How well do first-principles methods describe Sm2O2Te (I4/mmm)?

Volume
- calculated, DFT-PBE: 20.72 Å³/atom
- calculated, PET-OMat-S (machine-learned potential): 20.63 Å³/atom
- calculated, DFT (r2SCAN): 20.5 Å³/atom
- calculated, DFT-PBEsol: 19.76 Å³/atom
- calculated, r2SCAN+rVV10: 20.13 Å³/atom
- calculated, HSE06+D3: 19.47 Å³/atom
- measured: 20.23 Å³/atom (diffraction)

Lattice constant a
- calculated, DFT-PBEsol: 3.951 Å
- measured: 3.998 Å (diffraction)
- measured: 3.996 Å (powder X-ray diffraction)

Lattice constant c
- calculated, DFT-PBEsol: 12.66 Å
- measured: 12.607 Å (powder X-ray diffraction)
- measured: 12.655 Å (X-ray diffraction)